Computed values

Crystal; Space group; System; measured; Theory; Remark; Result
Dy2Nb3Si4; Pnma; -; -; DFT-r2SCAN; -; "shear modulus 102 GPa; Young's modulus (Y) 249 GPa"
ZrSc3O6; Ia-3, No. 206; -; -; r2SCAN+rVV10; -; enthalpy of formation -3.73 eV/atom
Tm7Ta8AgC16; P-1; no spin; -; DFT-r2SCAN; -; "crystal density 11.98 g/cm^3; D(E_F) 0.216 per eV per atom"
Ni2Zr6N(0 0 1) slab; C2/m, No. 12; spin-unpolarized; -; DFT-r2SCAN; -; E_surf 1.82 J/m2
SiP; P6_3/mmc, No. 194; -; SiP (Cmc21): band gap 1.71 eV; DFT-HSE06; -; theoretical electronic band gap 0.92 eV
Mo13O33(4 0 -3) slab; C2, No. 5; -; -; DFT-r2SCAN; -; E_surf 0.74 J/m2
chalcopyrite GaCuS2; -; -; -; DFT-r2SCAN; -; A({001})/A_total from the Wulff construction 0.0 %
In2BiTe3; Immm, No. 71; -; -; r2SCAN+rVV10; 37% if the elements aren't told apart; surface area fraction of the dominant form on the equilibrium crystal shape 27 %
Al2VTi4CN2(01-18) slab; R3m, No. 160; -; -; DFT-r2SCAN; -; E_surf 2.19 J/m2
InNaTe2; I4/mcm, No. 140; -; volume 31.53 Å³/atom (diffraction); r2SCANh; -; volume per atom 31.8 A^3/atom
VHf7O16; Fm-3m, No. 225; -; -; DFT-r2SCAN; -; volume per atom 10.6 A^3/atom
scheelite ThGeO4; -; -; -; r2SCAN (on a learned potential's structures, which DFT didn't relax again where its forces were small, with any size correction from that potential's own relaxations); -; diffusion barrier of interstitial copper along the most favourable path 0.537 eV
L11 PtPd(0001) slab; R-3m, No. 166; -; -; r2SCAN+rVV10; -; E_surf 2.00 J/m2
SrMg4Sn2; P42/mnm; (201) surface; -; DFT-r2SCAN; -; vacuum work function 3.60 eV
TiNb3O6; R-3; -; -; the study of doping limits (r2SCAN, against HSE06's band edges); -; "n-type Fermi-level pinning position below the conduction band edge -0.36 eV; Fermi-level limit for hole doping, measured upward from the top of the valence band -0.13 eV"
Ga2CuLi2; R-3m, No. 166; -; -; DFT-r2SCAN; -; compression modulus 64 GPa
BaRh5P2; Immm; (001) surface; -; DFT-r2SCAN; -; vacuum work function 2.61 eV
Al2Ca3O6; P1, No. 1; -; Al2Ca3O6 (Pa-3): formation enthalpy -3587.8 kJ/mol (298.15 K); DFT-HSE06; -; enthalpy of formation -3.06 eV/atom
CrScC2; P6_3/mmc, No. 194; -; -; DFT-r2SCAN; -; compression modulus 190 GPa
NbGeSb; P4/nmm, No. 129; -; -; DFT (LDA); -; enthalpy of formation -0.42 eV/atom
Bi2Sn5In2(2 0 -1) slab; C2/m, No. 12; -; -; r2SCAN+rVV10; perhaps lowered by a distortion; E_surf 0.39 J/m2
Ni3Sc4Si; Pmm2, No. 25; -; -; DFT-r2SCAN; -; "crystal elongation from the Wulff construction 1.14; equilibrium morphology flatness 1.16; surface area fraction of the dominant form on the equilibrium crystal shape 43 %; area-averaged γ of the equilibrium crystal shape (ECS) 1.37 J/m2; E_f of a 5 nm nanoparticle -0.358 eV/atom; Wulff shape sphericity Ψ 0.90"
Y6Bi17RhO36; P1; -; -; DFT-r2SCAN; -; compression modulus 48 GPa
C4P2F12; P-1, No. 2; -; -; DFT-r2SCAN; -; r2SCAN high-frequency relative permittivity 2.28
ZrHf3N2; P6_3/mmc, No. 194; neutral vacancy on the nitrogen sublattice (VN); -; DFT-r2SCAN; -; net magnetic moment of the vacancy supercell relative to the pristine supercell 0.00 Bohr magnetons
WSrN3; P1, No. 1; -; -; r2SCAN+rVV10; -; volume per atom 14.2 A^3/atom
CdBaOTe; P4/nmm, No. 129; -; -; HSE06+D3; -; "theoretical lowest direct bandgap 0.51 eV; theoretical band gap with SOC 0.38 eV; crystal density 6.60 g/cm^3; decomposition energy (negative if stable) 243 meV atom⁻¹"
InBa3As3(0 0 1) slab; Pnma, No. 62; -; -; r2SCAN+rVV10; -; E_surf 0.52 J/m2
Ga6Co5(0 0 1) slab; Immm, No. 71; -; -; DFT-r2SCAN; -; E_surf 1.47 J/m2
Mg4Te3S(0 1 0) slab; Pmm2, No. 25; -; -; r2SCAN+rVV10; -; E_surf 0.49 J/m2
Sr16Ni15IrO48; P-1; -; -; r2SCAN+U; -; "crystal density 5.57 g/cm^3; decomposition energy (negative if stable) 33 meV atom⁻¹"
Ta2NiP; P21/m; -; -; RPBE; −1.94 eV and −1.72 eV on other faces; RPBE ΔE_ads(*N) -1.71 eV